Calculated properties

PET-MAD-S 1.6 (machine-learned potential) gives hexagonal Li₂MgSn (space group P6₃/mmc, #194) a K0 of 32 GPa.

SevenNet-l3i5 (machine-learned potential) predicts that trigonal GaScInN₃ (space group P3m1, #156) has a K0 of 185 GPa.

r2SCAN+D3(BJ) predicts that chalcopyrite LiInS2 (space group I-42d) has a K0 of 43 GPa.

SevenNet-0 (machine-learned potential) predicts that trigonal WMo₂CrN₄ (space group P3̄m1, #164) has a K0 of 313 GPa.

LDA predicts that hexagonal TaC (space group P6₃/mmc, #194) (initially NiAs-type) has a K0 of 328 GPa. Experiment gives TaC (Fm-3m) a bulk modulus of 330 GPa.

GGA-PBEsol gives CsGeI3 (space group R3m) a K0 of 16 GPa.

PET-OMat-S (machine-learned potential) gives monoclinic RuCoNi₂Si₈ (space group P2/m, #10) a K0 of 160 GPa.

SevenNet-l3i5 (machine-learned potential) predicts that orthorhombic ordered Na₀.₅Li₀.₅TaO₃ (space group Cmmm, #65) has a K0 of 138 GPa.

PBE+D3(BJ) predicts that monoclinic HfS₃ (space group P2₁/m, #11) has a K0 of 45 GPa.

GGA-PBE predicts that cubic ScRu₃C (space group Pm3̄m, #221) has a K0 of 239 GPa.

PET-OMat-S+D3(BJ) (machine-learned potential) gives rhombohedral BiSb₃Se₃Te₃ (space group R3m, #160) a K0 of 38 GPa.

PET-OMat-S (machine-learned potential) gives rhombohedral RuFeSi₄ (space group R3̄m, #166) a K0 of 172 GPa.

PET-OMat-S (machine-learned potential) gives rhombohedral ordered Ga₀.₅Al₁.₅S₃ (space group R3, #146) a K0 of 92 GPa.

MACE-MPA-0 (machine-learned potential) predicts that rhombohedral ordered ZnS₀.₈Se₀.₂ (space group R3m, #160) has a K0 of 67 GPa.

PET-OMat-S (machine-learned potential) predicts that In4NPAs2 (space group P-42m) has a K0 of 61 GPa.

LDA predicts that rock-salt TiN has a K0 of 315 GPa. In the lab, TiN (Fm-3m) shows a bulk modulus of 277 GPa.

PET-MAD-S 1.6 (machine-learned potential) gives tetragonal ordered Mg₀.₂Hg₀.₈S (space group I4̄, #82) a K0 of 55 GPa.

GGA-PBE gives cubic Hf (space group Fm3̄m, #225) a K0 of 103 GPa. When Hf (phase not stated) is measured, the bulk modulus is 109 GPa (measurement temperature between 1 and 300 K).

MACE-MPA-0 (machine-learned potential) predicts that tetragonal Sr₃Nb₂SnO₉ (space group P4/mmm, #123) has a K0 of 146 GPa.

GGA-PBEsol predicts that rhombohedral Au₃AsS₃ (space group R3c, #161) has a K0 of 36 GPa.

GGA-PBEsol predicts that GaAlN2 (space group P4/mmm) (on the lattice of ScAlN2) has a K0 of 147 GPa.

PET-MAD-S 1.6 (machine-learned potential) predicts that W2Hf3C5 (space group I-4m2) has a K0 of 193 GPa.

rSCAN predicts that B2 NiAl (space group Pm3̄m, #221) has a K0 of 176 GPa. In the lab, NiAl (Pm-3m) shows a bulk modulus of 158 GPa.

MACE-MPA-0 (machine-learned potential) gives monoclinic Sc₂GeSiO₇ (space group Cm, #8) a K0 of 148 GPa.